Computed values

AlBiO3 [C2/m], under biaxial strain of +2% in the (001) plane / HSE06 / calculated minimum direct band gap 4.430 eV / E_strained − E_unstrained 5.286 meV/atom / average in-plane stress (σxx + σyy)/2 (tensile > 0) 3.486 GPa
magnesium tantalate [C2/m] / PBEsol / calculated minimum direct band gap 4.490 eV; vs expt.: MgTa2O6 (P42/mnm): band gap = 4.28 eV (absorption edge in optical transmission)
Pb2SnSTe2 [P-3m1] / HSE06 / calculated minimum direct band gap 0.706 eV
ordered RbNa0.5Li0.5ZnO2 [Cm] / AM05 / calculated minimum direct band gap 1.711 eV
Hg4Zn2S3Se3 [P3m1], -0.75% biaxial strain in the (0001) plane / revPBE0 / calculated minimum direct band gap 1.096 eV
Sr3Ga3Ge2SbO14 [P321] / HSE06 / calculated minimum direct band gap 5.158 eV
B1 gallium nitride, under biaxial strain of -1% in the (111) plane / HSE06 / calculated minimum direct band gap 4.400 eV / E_strained − E_unstrained 3.742 meV/atom / average in-plane stress (σxx + σyy)/2 (tensile > 0) -6.551 GPa; vs expt.: unstrained GaN (wurtzite, P63mc): band gap = 3.5 eV (300 K)
gamma-InSe [R3m], -3% uniaxial strain along [1-100] / GW (G0W0 from HSE06) / calculated minimum direct band gap 1.783 eV; vs expt.: unstrained InSe (rhombohedral, R3m): smallest direct gap = 1.35 eV